Simulation summary

## LaCuW2O8 (P-1)
hybrid DFT (HSE06) results
heat of formation: -2.31 eV per atom

## chalcopyrite ZnSiAs2 (I-42d)
G0W0@r²SCAN, with spin-orbit coupling where it matters, averaged at 300 K, over all directions results
⟨me*⟩ (G₀W₀): 0.357 m₀

## AsBa₂K (P3̄m1)
DFT (r2SCAN) results
density ρ: 2.73 g/cm3
E_hull (compound itself excluded from the hull): 26 meV per atom
energy of cohesion: 2.77 eV per atom
N(EF): 0.51 per eV per atom

## gallium arsenide
hybrid DFT (HSE06) results
computed min. direct gap: 1.28 eV
density ρ: 5.24 g/cm3
E_hull (compound itself excluded from the hull): -451 meV per atom
experiment: band gap 1.42 eV (298 K, direct), density 5.32 g/cm³ (cubic, 298 K)

## Sc2Al3 (Fdd2)
phonons alone in r²SCAN, at 300 K results
electronic mean free path ℓ at room temperature from r²SCAN, with any spin–orbit coupling correction included: 4.2 nm
phonon-limited electrical resistivity at room temperature (r2SCAN, including any spin-orbit correction): 42.13 μΩ-cm

## Cu2SiTe2Se (Cmc21)
hybrid DFT (HSE06) results
mean atomic volume: 24.5 Å3/atom

## As₄HgMgSn₂ (I4̄)
DFT (r2SCAN) results
magnetization M: 0.00 μB/atom

## Ba₈Nb₁₉O₃₆Zr (P4/mmm)
r²SCAN, from the optical spectrum results
Drude plasma frequency: 2.81 eV

## CuPt₇ (Fm3̄m)
the Boltzmann equation for a metal (on r²SCAN's electron-phonon coupling, with PBEsol's spin-orbit correction) results
electronic mean free path ℓ at room temperature from r²SCAN, with any spin–orbit coupling correction included: 5.3 nm
resistivity due to electron-phonon scattering at room temperature: 14.22 μΩ-cm
r2SCAN square-wire resistivity ρ (w = 8 nm, T = 300 K, any SOC correction included): 22.4 μΩ-cm
τ_Drude (300 K, r2SCAN, SOC-corrected where applicable): 9.2 fs
maximum-to-minimum directional resistivity ratio from r2SCAN with any spin-orbit coupling correction: 1.00
phonon-limited resistivity at room temperature along the most conductive direction (r2SCAN, with any spin-orbit correction): 14.22 μΩ-cm

## Al₂SiTe (I4̄2d)
AMSET without the carriers' screening of phonons (r²SCAN's bands fitted to HSE06's, with spin-orbit coupling) results
AMSET hole drift mobility at T = 600 K: 56 cm²/(V s)
peak thermoelectric power factor (PF) for holes calculated with AMSET at 600 K: 32.4 μW/(cm K²)
S (AMSET, p = 10¹⁹ cm⁻³, T = 600 K): 394 μV/K
maximum p-type thermoelectric figure of merit at 600 K (assumed κL): 0.89
AMSET hole mobility along the second-best axis at 600 K: 60 cm²/(V s)
polar optical phonon scattering rate of holes in the pure crystal at 600 K: 47.8 per ps

## CsO₂Tl (P6₃/mmc)
r²SCANh, of the electrons alone, at long wavelengths results
birefringence Δn: 0.237
optical index n: 2.195

## AlMgSn (I4/mmm)
DFT (r2SCAN) results
B0: 54 GPa

## Ca2NiWO6 (Fm-3m)
r²SCAN+U results
maximum atomic magnetic moment μ_max: 1.70 μB
magnetisation μ0M: 0.00 T
energy of the lowest non-ferromagnetic order relative to the ferromagnetic state: -18 meV per magnetic atom
experiment: Ca2NiWO6 (P21/c): ordered moment 1.94 μB (for Ni, at 10 K, by neutron diffraction, on a powder)

## KLi₄Pb₈ (I4/mmm)
Meep, on r²SCAN results
wire-grid polarizer extinction ratio at 365 nm: 27.1 dB
wire-grid polarizer transmittance at 365 nm: 71 %

## CdCu₂In₂Se₅(201̄) slab (Cm)
DFT (r2SCAN) results
γ_surf: 0.47 J/m2

## Ir3B2 (Fdd2)
DFT (r2SCAN) results
density ρ: 16.73 g/cm3
E_hull (compound itself excluded from the hull): 31 meV per atom
energy of cohesion: 6.96 eV per atom
N(EF): 0.57 per eV per atom